PBE predicts that hexagonal diamond (C) (remark: without LO-TO splitting) has a highest optical phonon frequency at Γ of 1295 cm^-1. Measurements on C (diamond, Fd-3m) find a highest zone-centre phonon of 1332 cm⁻¹ (single crystal, T2g, Raman).
PET-MAD-S 1.6+D3(BJ) (machine-learned potential) gives orthorhombic GaInPAs (Pmm2, No. 25) (-0.5% (100) biaxial strain) (remark: without LO-TO splitting) a highest optical phonon frequency at Γ of 328 cm^-1.
r2SCAN gives orthorhombic Cd$_3$Se$_2$Te (Cmc2$_1$, No. 36) (ε_[100] = -1.2%, uniaxial) (remark: without LO-TO splitting) a highest optical phonon frequency at Γ of 185 cm^-1.
PET-OMat-S (machine-learned potential) predicts that TiWRu3Ni3 (Pmm2) (remark: without LO-TO splitting) has a highest optical phonon frequency at Γ of 246 cm^-1.
r2SCAN+D4 gives rhombohedral Bi$_5$Sb$_3$ (R3m, No. 160) (remark: without LO-TO splitting) a highest optical phonon frequency at Γ of 135 cm^-1.
MACE-MPA-0 (machine-learned potential) predicts that orthorhombic Ge$_2$GaSb$_3$Se$_8$ (C222, No. 21) (remark: without LO-TO splitting) has a highest optical phonon frequency at Γ of 173 cm^-1.
PBE gives orthorhombic PdLi$_2$O$_2$ (Immm, No. 71) ((100)-plane biaxial strain: +3%, cell clamped out of plane) (remark: without LO-TO splitting) a highest optical phonon frequency at Γ of 511 cm^-1.
PBEsol gives trigonal Zn$_3$MgO$_4$ (P3m1, No. 156) ((11$\bar{2}$0)-plane biaxial strain: +2.4%, cell clamped out of plane) (remark: without LO-TO splitting) a highest optical phonon frequency at Γ of 553 cm^-1.
MACE-MPA-0 (machine-learned potential) gives cubic Ag$_3$Ti (Pm$\bar{3}$m, No. 221) (remark: without LO-TO splitting) a highest optical phonon frequency at Γ of 142 cm^-1.
PET-MAD-S 1.6 (machine-learned potential) gives rhombohedral B$_2$NP (R3m, No. 160) (+2% (0001) biaxial strain) (remark: without LO-TO splitting) a highest optical phonon frequency at Γ of 1004 cm^-1.
PBEsol gives monoclinic HfY$_2$GeO$_7$ (Cm, No. 8) (ε_[010] = +0.8%, uniaxial) (remark: without LO-TO splitting) a highest optical phonon frequency at Γ of 889 cm^-1.
PBEsol predicts that orthorhombic PbBaO$_3$ (ε_[100] = +1%, uniaxial) (remark: without LO-TO splitting) has a highest optical phonon frequency at Γ of 587 cm^-1.
r2SCAN+rVV10 predicts that hexagonal BN (P$\bar{6}$m2, No. 187) (remark: without LO-TO splitting) has a highest optical phonon frequency at Γ of 1367 cm^-1. As measured, BN (hexagonal, AA' stacking, P63/mmc) has a highest zone-centre phonon of 1366 cm⁻¹ (Raman spectroscopy).
PBE+D3(BJ) predicts that monoclinic Al$_2$PCl$_2$Br (P2/m, No. 10) (+3% [001]/[010] shear strain) (remark: without LO-TO splitting) has a highest optical phonon frequency at Γ of 539 cm^-1.
PBEsol gives hexagonal NbHfN$_2$ (P$\bar{6}$m2, No. 187) (remark: without LO-TO splitting) a highest optical phonon frequency at Γ of 647 cm^-1.
PET-MAD-S 1.6+D3(BJ) (machine-learned potential) predicts that AlBNSb (P-6m2) (remark: without LO-TO splitting) has a highest optical phonon frequency at Γ of 949 cm^-1.